Compound & Space group & System & Functional & Remark & Result & measured \\
\hline
CsRbBi2S4 & C2 & - & HSE06 & - & theoretical maximum gap around the Fermi energy 2.619 eV; theoretical highest occupied to lowest unoccupied eigenvalue gap 2.619 eV & - \\
chalcopyrite ZnSiAs$_2$ & - & Cd dopant on a Zn site ($\mathrm{Cd_{Zn}}$), 1 in 8 & HSE06 & - & theoretical maximum gap around the Fermi energy 1.773 eV; theoretical highest occupied to lowest unoccupied eigenvalue gap 1.773 eV & undoped ZnSiAs2 (chalcopyrite, I-42d): band gap = 1.7 eV (300 K, direct) \\
Pt1 S2 & - & Fe dopant on a Pt site ($\mathrm{Fe_{Pt}}$) in a sheet, 8.33% Fe & PBEsol & doubtful & theoretical maximum gap around the Fermi energy 0.870 eV & - \\
H4 Na2 Ni1 O10 Se2 & P$\bar{1}$, No. 2 & P dopant on an O site ($\mathrm{P_{O}}$) (site 4 of 5), 1 in 20 & HSE06 & - & theoretical maximum gap around the Fermi energy 1.844 eV; theoretical highest occupied to lowest unoccupied eigenvalue gap 1.844 eV; total spin magnetic moment of the cell 5 Bohr magnetons; max. atomic spin moment m$_s$ 1.782 Bohr magnetons & - \\
Al1 Bi1 Cd2 O6 & R3, No. 146 & neutral vacant Cd site ($\mathrm{Va_{Cd}}$) (site 1 of 2), 40-atom cell & HSE06 & - & theoretical maximum gap around the Fermi energy 1.482 eV; theoretical highest occupied to lowest unoccupied eigenvalue gap 0.276 eV; total spin magnetic moment of the cell 2 Bohr magnetons; max. atomic spin moment m$_s$ 0.342 Bohr magnetons & - \\
delafossite CuInO$_2$ & - & Nb dopant on an In site ($\mathrm{Nb_{In}}$), 1 in 7 & PBEsol & - & theoretical maximum gap around the Fermi energy 0.402 eV; theoretical highest occupied to lowest unoccupied eigenvalue gap 0.000 eV & - \\
Ba1 La2 O5 Zn1 & I4/mcm, No. 140 & Ca dopant on a Ba site ($\mathrm{Ca_{Ba}}$), 1 in 4 & SG4 & - & theoretical maximum gap around the Fermi energy 3.191 eV; theoretical highest occupied to lowest unoccupied eigenvalue gap 3.191 eV & Ba1 La2 O5 Zn1 (I4/mcm): optical gap = 4.7 eV (roughly, from a Tauc plot for an indirect gap, at an unstated temperature, by diffuse reflectance, on a powder) \\
Mo3 S4 Se6 W2 & Cm, No. 8 & neutral antisite S on the Se sublattice ($\mathrm{S_{Se}}$) (site 6 of 6), 30-atom cell & HSE06+D3(BJ) & - & theoretical maximum gap around the Fermi energy 1.423 eV; theoretical highest occupied to lowest unoccupied eigenvalue gap 1.423 eV & - \\
Bi1 S6 Sb3 & P2$_1$/m, No. 11 & - & PBEsol+D3(BJ) & - & theoretical maximum gap around the Fermi energy 0.796 eV; theoretical highest occupied to lowest unoccupied eigenvalue gap 0.796 eV & - \\
WO3 & Pbcn & Te substituting for W, 1 in 8 & PBE0 & doubtful: the cells may differ in a second way, such as a distortion that only some of them made, so their differences needn't come from the stated change & theoretical maximum gap around the Fermi energy 3.744 eV; theoretical highest occupied to lowest unoccupied eigenvalue gap 3.744 eV & undoped WO3 (P21/c): band gap = 2.76 eV \\
LaAuS2 & Pc & Te substituting for S (next to 2 Au), 1 in 16 & DD-r2SCANH & - & theoretical maximum gap around the Fermi energy 2.920 eV; theoretical highest occupied to lowest unoccupied eigenvalue gap 2.920 eV & - \\
O5 Pd1 Te2 & C2/c, No. 15 & Se dopant on a Te site ($\mathrm{Se_{Te}}$), 1 in 8 & MS2 & - & theoretical maximum gap around the Fermi energy 1.154 eV; theoretical highest occupied to lowest unoccupied eigenvalue gap 1.154 eV & - \\
antifluorite Mg$_2$C & - & Pd dopant on a Mg site ($\mathrm{Pd_{Mg}}$), 3.85% Pd & PBEsol+SOC & doubtful: the moment doesn't fit the electron count, so bands are partly filled on this k-mesh & theoretical maximum gap around the Fermi energy 0.815 eV; theoretical highest occupied to lowest unoccupied eigenvalue gap 0.000 eV & - \\
Ag3 P1 Se4 & Pmn2$_1$, No. 31 & Mo dopant on an Ag site ($\mathrm{Mo_{Ag}}$) (site 2 of 2), 1 in 12 & HSE06 & - & theoretical maximum gap around the Fermi energy 0.394 eV; theoretical highest occupied to lowest unoccupied eigenvalue gap 0.000 eV & - \\
Ba2 H2 S1 & P$\bar{3}$m1, No. 164 & As dopant on a S site ($\mathrm{As_{S}}$), 1 in 6 & r2SCAN50 & doubtful: the run may have ended in a false, metastable or unconverged electronic or spin state & theoretical maximum gap around the Fermi energy 3.369 eV; theoretical highest occupied to lowest unoccupied eigenvalue gap 3.369 eV & - \\
Al1 Cu2 In1 O4 & Pmma, No. 51 & neutral antisite Cu on the In sublattice ($\mathrm{Cu_{In}}$), 32-atom cell & WC & doubtful: the moment doesn't fit the electron count, so bands are partly filled on this k-mesh & theoretical maximum gap around the Fermi energy 0.459 eV; theoretical highest occupied to lowest unoccupied eigenvalue gap 0.000 eV & - \\
Ba1 Pt1 S6 & P$\bar{1}$, No. 2 & neutral antisite Pt on the S sublattice ($\mathrm{Pt_{S}}$) (next to 1 Pt and 1 S), 24-atom cell & r2SCAN & - & theoretical maximum gap around the Fermi energy 0.815 eV; theoretical highest occupied to lowest unoccupied eigenvalue gap 0.815 eV & - \\
corundum-type In$_2$O$_3$ & - & - & r2SCAN+D3(BJ) & - & theoretical maximum gap around the Fermi energy 1.851 eV; theoretical highest occupied to lowest unoccupied eigenvalue gap 1.851 eV & band gap = 3.0 eV (corundum type, approximate) \\
O8 Ta2 Zn3 & C2/c, No. 15 & Cd dopant on a Zn site ($\mathrm{Cd_{Zn}}$) (site 1 of 2), 1 in 6 & HSE06 & - & theoretical maximum gap around the Fermi energy 5.158 eV; theoretical highest occupied to lowest unoccupied eigenvalue gap 5.158 eV & undoped O8 Ta2 Zn3 (C2/c): band gap = 4.5 eV (powder, UV-Vis diffuse reflectance) \\
As4 Cd2 Ge1 & Pnma, No. 62 & - & r2SCAN+rVV10 & - & theoretical maximum gap around the Fermi energy 0.367 eV; theoretical highest occupied to lowest unoccupied eigenvalue gap 0.367 eV & - \\
As1 Ga1 In7 P7 & Pm, No. 6 & neutral vacant In site ($\mathrm{Va_{In}}$) (site 6 of 7), 32-atom cell & HSE06 & doubtful: the run may have ended in a false, metastable or unconverged electronic or spin state & theoretical maximum gap around the Fermi energy 1.085 eV & - \\
zinc-blende ZnPo & - & neutral vacant Zn site ($\mathrm{Va_{Zn}}$), 32-atom cell & r2SCAN+D3(BJ)-ATM & - & theoretical maximum gap around the Fermi energy 0.457 eV; theoretical highest occupied to lowest unoccupied eigenvalue gap 0.000 eV & - \\
Ga1 O3 Y1 & C2/c, No. 15 & Cl dopant on an O site ($\mathrm{Cl_{O}}$) (site 1 of 3), 1 in 24 & DSH & - & theoretical maximum gap around the Fermi energy 3.520 eV; theoretical highest occupied to lowest unoccupied eigenvalue gap 2.313 eV; total spin magnetic moment of the cell 1 Bohr magnetons; max. atomic spin moment m$_s$ 0.076 Bohr magnetons & - \\
O3 Si1 Zn1 & Ibam, No. 72 & Sb dopant on a Si site ($\mathrm{Sb_{Si}}$), 1 in 12 & HSE06 & - & theoretical maximum gap around the Fermi energy 2.542 eV; theoretical highest occupied to lowest unoccupied eigenvalue gap 2.043 eV; total spin magnetic moment of the cell 1 Bohr magnetons; max. atomic spin moment m$_s$ 0.200 Bohr magnetons & - \\